DFT results

formula & symmetry & system & method & remark & result & measured \\
\hline
cubic rubidium manganese fluoride & - & (001) biaxial strain, ε = +1.6% & GGA-PBE & - & volume per atom 16.2 Å³/atom & - \\
Ge$_{2}$O$_{6}$SiZr & P4/mmm & same cell size and shape as Ge$_{2}$ZrTiO$_{6}$ & r2SCAN meta-GGA & - & electron effective mass 0.27 m_0 & - \\
CuInPd & P3m1 & - & DFT-LDA & - & ΔE$_{f}$ -0.27 eV atom⁻¹ & - \\
MoS$_{2}$Se$_{2}$W & - & 2D slab & HSE06 hybrid DFT & - & conduction band minimum below the vacuum level 3.57 eV & - \\
ScAuSi & P-6m2 & -0.5% biaxial strain in the (0001) plane & r2SCAN meta-GGA & - & elastic strain energy 0.915 meV/atom; mean in-plane stress σ$_{∥}$ (positive = tensile) -1.628 GPa & - \\
ordered W$_{0.5}$Mo$_{0.5}$ & Pmm2 & uniaxial [010] strain of +2.4% & GGA-PBEsol & doubtful & elastic strain energy 9.130 meV/atom & - \\
Ba2ZrTiO6 & P4mm & - & DFT-LDA & - & theoretical E$_{gap}$ 1.73 eV & Ba2ZrTiO6 (alloy, Pm-3m): band gap = 3.3 eV (diffuse reflectance) \\
N$_{6}$Nb$_{2}$Ta$_{3}$V & P3 & +2.4% (0001) biaxial strain, out-of-plane dimension fixed & optB86b-vdW & - & DOS near E$_{F}$ (about ±0.4 eV) 0.166 states/eV per atom & - \\
AlGaNP & P3m1 & (0001) biaxial strain, ε = -1% & GGA-PBEsol & - & (0001) out-of-plane strain 0.478 % & - \\
CdZnTe2 & P-4m2 & +0.8% uniaxial strain along [001] & GGA-PBE & - & cell length a 4.497 angstrom; length of lattice vector c 6.491 angstrom; mass density 5.476 g/cc; mean NN distance 2.737 angstrom; minimum first-shell distance around Zn 2.700 angstrom; maximum first-shell Zn–neighbour separation r$_{max}$ 2.700 angstrom & - \\
HIRb$_{2}$ & P4/mmm & under 1 GPa & r2SCAN meta-GGA & - & theoretical direct band gap 3.914 eV & - \\
R8 Si & R-3 & - & GGA-PBE & - & mass density 2.550 g/cc; mean NN distance 2.368 angstrom; cell length a 9.459 angstrom; length of lattice vector c 5.664 angstrom; min. NN distance for Si 2.363 angstrom & Si (diamond structure, Fd-3m): density = 2.35 g/cm³ \\